Calculated properties

## AgLaK2I6 in P-3m1
DSH results
theoretical E_gap: 4.75 eV

## Al2Se3 in P3m1
DD-RSH-CAM results
theoretical E_gap: 2.48 eV
measured: Al2Se3 (defect wurtzite, P63mc): band gap 3.1 eV (300 K)

## Sb2CrO2Te3 in I4/mmm
HISS results
theoretical E_gap: 0.00 eV

## Ag2InAu in P4/mmm, constrained to the AuInSn2 lattice
LDA results
theoretical E_gap: 0.00 eV

## AgBa2P in R-3m
rSCAN results
theoretical E_gap: 0.88 eV

## Mn4CN in Fdd2
HSE06 results
remark: doubtful
theoretical E_gap: 0.00 eV

## TiZrHfSeS5 in Cm
OFR2 results
theoretical E_gap: 0.49 eV

## SnHfSe2Te2 in C2/m, biaxially strained by +1% in the (100) plane
HSE06+D3(BJ) results
theoretical E_gap: 0.00 eV

## Zn3Ga3Si2TaO14 in P321
DSH+SOC results
theoretical E_gap: 5.93 eV

## Cu2Zr8InMg in I4/mmm
HSE06 results
theoretical E_gap: 0.00 eV

## MgBa2SeO6 in Fm-3m
HSE06 results
theoretical E_gap: 2.89 eV

## Y2O2Se in P-3m1, ε_biax = +3.6% in the (0001) plane, all other strains zero
r2SCAN results
theoretical E_gap: 2.64 eV

## ZrV4W in F-43m
rev-vdW-DF2 results
theoretical E_gap: 0.00 eV

## cubic Laves phase Pt2Na
HSE06 results
theoretical E_gap: 0.00 eV

## Ga2In2N3As in P3m1
optB86b-vdW results
theoretical E_gap: 0.00 eV

## SbAsTe3 in Cm
optB86b-vdW results
theoretical E_gap: 0.35 eV

## Bi2OS2 in P4/nmm, biaxially strained by -1.5% in the (110) plane
HSE06+D3 results
theoretical E_gap: 1.16 eV
measured: unstrained Bi2OS2 (tetragonal layered, CeOBiS2 type, P4/nmm): band gap 0.99 eV (powder, diffuse reflectance)

## RuAuBi2O6 in R3
HSE06 results
remark: doubtful
theoretical E_gap: 1.37 eV

## RhPt in P-6m2
HSE06 results
theoretical E_gap: 0.00 eV

## SnPbK2As2 in P3m1
TASK results
theoretical E_gap: 1.08 eV

## CdAs2 in I4_122
HSE06 results
theoretical E_gap: 0.97 eV
measured: band gap 1.0 eV (298 K)

## KNaZn2P2 in P4mm, on the lattice of RbNaZn2P2
HSE06 results
theoretical E_gap: 1.14 eV

## SrSe2 in I4/mmm
HSE06 results
theoretical E_gap: 0.00 eV

## ordered Ba0.25Ca0.75Pb2 in R32
HSE06 results
theoretical E_gap: 0.00 eV

## CaSrRa2Br8 in C2/m, +3% [010] uniaxial strain
HSE06 results
theoretical E_gap: 5.05 eV

## SiP in R-3m
evGW0@PBEsol results
theoretical E_gap: 1.07 eV
measured: SiP (Cmc21): band gap 1.71 eV

## NbCoSn in F-43m
TASK results
theoretical E_gap: 1.25 eV

## Al2Rh in Cmcm
HSE12s results
theoretical E_gap: 0.00 eV

## Ga2Cd2O5 in R3m
vdW-DF-cx results
theoretical E_gap: 0.00 eV

## Al2In3As3Sb2 in R3m, biaxially strained by -1.5% in the (10-10) plane
LDA results
theoretical E_gap: 0.00 eV

## Na2AsPS4 in P1, +2% [001] uniaxial strain
optB86b-vdW results
remark: doubtful: the k-points may have missed a band edge, or a crossing of bands
theoretical E_gap: 1.40 eV

## GaKMg2S4 in I-42m, constrained to the Mg2AgGaS4 lattice
PBEsol results
theoretical E_gap: 3.03 eV